Simulation summary

r2SCAN gives LuGeBi (space group Cmcm) (remark: without LO-TO splitting) an ω_max(Γ) of 174 cm⁻¹.
MACE-MPA-0 (machine-learned potential) predicts that Ta3Rh5 (space group Cmmm) (+1.6% biaxial strain in the (001) plane, other dimensions held) (remark: without LO-TO splitting) has an ω_max(Γ) of 181 cm⁻¹.
PET-OMat-S+D3(BJ) (machine-learned potential) predicts that Cs₂MoOF₅ (space group I4mm, tetragonal) (-3.6% biaxial strain in the (001) plane, other dimensions held) (remark: without LO-TO splitting) has an ω_max(Γ) of 848 cm⁻¹.
PET-OMat-S (machine-learned potential) predicts that Ir2Cu2Ag (space group C2/m) (remark: without LO-TO splitting) has an ω_max(Γ) of 213 cm⁻¹.
LDA gives 2H-WSe₂ (space group P6₃/mmc, hexagonal) (+6.75% shear strain between [1-100] and [11-20]) (remark: without LO-TO splitting) an ω_max(Γ) of 309 cm⁻¹. In the lab, unstrained WSe2 (P63/mmc) shows a highest zone-centre phonon of 310 cm⁻¹ (resonant Raman scattering).
LC-ωPBE predicts that ordered In₀.₄Sc₀.₆N (space group C2/m, monoclinic) (remark: without LO-TO splitting) has an ω_max(Γ) of 646 cm⁻¹.
HSE06 predicts that NiPt₂ (space group I4/mmm, tetragonal) (remark: without LO-TO splitting) has an ω_max(Γ) of 243 cm⁻¹.
PET-OMat-S (machine-learned potential) predicts that Sc₂N (space group I4₁/amd, tetragonal) (remark: without LO-TO splitting) has an ω_max(Γ) of 439 cm⁻¹.